Calculations on Mg6ZrO8 (Fm-3m) with PET-OMAD-S+D3(BJ) (machine-learned potential) yield a volume of 10.3 Å^3/atom. Measurements on unstrained TaS2 (Fmm2) find a volume of 35.06 Å³/atom (diffraction). With r2SCAN+D3(BJ), we obtain for 3R-tantalum(IV) sulfide (under uniaxial strain of -2% in the [0001] direction) a volume of 19.0 Å^3/atom. With BEEF-vdW, we obtain for ZrSn₂Te₆ (C2/m, no. 12) (remark: doubtful: it relaxed to a cell whose proportions differ from the given one's by over 8%) a volume of 34.3 Å^3/atom. Measurements on MoB2 (P6/mmm) find a volume of 8.14 Å³/atom (diffraction). With r2SCAN-L, we obtain for β-molybdenum diboride (R3̄m, no. 166) a volume of 9.2 Å^3/atom. With r2SCAN+rVV10, we obtain for TaNb₂SiC₄ (P3m1, no. 156) a volume of 13.1 Å^3/atom. With LDA, we obtain for SnGeSe₂ (Cm, no. 8) a volume of 28.0 Å^3/atom. Calculations on Mg₄ZnCdO₆ (C2/m, no. 12) with HSE06 yield a volume of 10.1 Å^3/atom. With PBEsol, we obtain for TiAuZnSn (Pmmm, no. 47) a volume of 17.1 Å^3/atom. With HSE06, we obtain for CdSc₃N (Pm3̄m, no. 221) a volume of 17.7 Å^3/atom. With PBEsol, we obtain for MoTaC2 (P63/mmc) a volume of 10.8 Å^3/atom. As measured, Pt3In (Pm-3m) has a volume of 15.86 Å³/atom (diffraction). With HISS, we obtain for Cu3Au-type Pt₃In a volume of 15.9 Å^3/atom. In experiments on MoPbO4 (I41/a), the volume is 14.88 Å³/atom (diffraction). Calculations on MoPbO₄ (P2₁3, no. 198) with r²SCAN yield a volume of 16.5 Å^3/atom. With SG4, we obtain for AlPd₂Ga (Cmcm, no. 63) a volume of 14.2 Å^3/atom. With PET-OMat-S (machine-learned potential), we obtain for Nb2FeNiSn2 (I-42d) a volume of 17.9 Å^3/atom. As measured, unstrained GaP (F-43m) has a volume of 20.24 Å³/atom (diffraction). Calculations on wurtzite gallium(III) phosphide (P6₃mc, no. 186) (+1.2% (101̄0) biaxial strain) with GFN1-xTB (tight binding) yield a volume of 22.9 Å^3/atom. With HSE06, we obtain for GeSn₆C (P3m1, no. 156) (+2.4% (0001) biaxial strain) a volume of 29.5 Å^3/atom.